MnCoGe (Pnma): theory against experiment

Net moment: measured: 1.29 μB/atom; 1.38 μB/atom; 1.387 μB (saturation moment per atom, polycrystal, 5 K, SQUID magnetometry); 1.287 μB (saturation moment per atom, orthorhombic TiNiSi-type, literature measurement) | calculated: HSEsol 1.42 μB/atom; DFT (PBE) 1.243 μB/atom; GAM 1.33 μB/atom; PBEsol+SOC 1.197 μB/atom; DFT (r2SCAN) 1.335 μB/atom; DFT (PBEsol) 1.198 μB/atom; DFT-LDA 1.182 μB/atom; v2-sregTM 1.309 μB/atom; N12 1.225 μB/atom; r2SCAN+rVV10 1.334 μB/atom; hybrid DFT (HSE06) 1.345 μB/atom; SOGGA 1.206 μB/atom